Compound & Symmetry & Case & Functional & Result & measured \\
\hline
monoclinic Sn$_2$CuAu$_3$Sb$_2$ & P2 & 2/2 superlattice & r²SCAN & N(E) within ~0.4 eV of E$_F$ 0.387 states/eV per atom & - \\
HfZrN2 & P-6m2 & - & TPSS & N(E) within ~0.4 eV of E$_F$ 0.245 states/eV per atom & - \\
monoclinic SnZrS$_4$ & C2/m & - & LDA (VWN) & N(E) within ~0.4 eV of E$_F$ 0.136 states/eV per atom & - \\
monoclinic Co$_2$Ir$_2$PtRu & Pm & 1/1 superlattice & PW91 & N(E) within ~0.4 eV of E$_F$ 1.204 states/eV per atom; spin polarization near the Fermi level -10.03 %; highest spin magnetic moment among all atomic sites 1.483 μB & - \\
orthorhombic FeB & Pnma & - & r²SCAN & N(E) within ~0.4 eV of E$_F$ 0.594 states/eV per atom; spin polarization near the Fermi level -34.74 %; highest spin magnetic moment among all atomic sites 1.851 μB & ordered moment = 1.1 μB (for Fe, 4 K, magnetisation) \\
orthorhombic W$_2$NbTaC$_2$N$_2$ & Pmm2 & 1/1 superlattice & DFT-LDA & N(E) within ~0.4 eV of E$_F$ 0.143 states/eV per atom & - \\
orthorhombic TiNbGe$_2$ & Pmmm & - & GGA-PBE & N(E) within ~0.4 eV of E$_F$ 0.578 states/eV per atom & - \\
orthorhombic Zr$_2$TiHfN$_4$ & Pmm2 & 1/1 superlattice & optB88-vdW & N(E) within ~0.4 eV of E$_F$ 0.298 states/eV per atom & - \\